{"formula": "AgAuO2", "sg": "Pmmm", "xc": "DFT-PBEsol", "remark": "without LO-TO splitting", "highest zone-center phonon frequency [cm-1]": 553}
{"formula": "TaNb3Mo4", "sg": "Pmmm", "case": "under uniaxial strain of +1.6% in the [010] direction, other dimensions fixed", "xc": "DFT-HSE06", "remark": "without LO-TO splitting", "highest zone-center phonon frequency [cm-1]": 252}
{"formula": "AcCuTeO6", "sg": "P312", "xc": "DFT-PBEsol", "remark": "without LO-TO splitting", "highest zone-center phonon frequency [cm-1]": 681}
{"formula": "InAl3N3As", "sg": "Pm", "case": "at 4 GPa", "xc": "DFT-r2SCAN", "remark": "without LO-TO splitting", "highest zone-center phonon frequency [cm-1]": 744}
{"formula": "TaAlIr3", "sg": "Cmcm", "xc": "DFT-PBEsol", "remark": "without LO-TO splitting", "highest zone-center phonon frequency [cm-1]": 341}
{"formula": "pyrite-type SiO2", "case": "at 3 GPa", "xc": "vdW-DF3-opt1", "remark": "without LO-TO splitting", "highest zone-center phonon frequency [cm-1]": 813, "experiment": "SiO2 (rutile (stishovite), P42/mnm) at ambient pressure: highest zone-centre phonon 967 cm⁻¹ (Raman scattering)"}
{"formula": "Ti2WAl", "sg": "P4/mmm", "xc": "DFT-HSE06", "remark": "without LO-TO splitting", "highest zone-center phonon frequency [cm-1]": 318}
{"formula": "RuAl3", "sg": "Pm-3n", "xc": "DFT-PBEsol", "remark": "without LO-TO splitting", "highest zone-center phonon frequency [cm-1]": 576}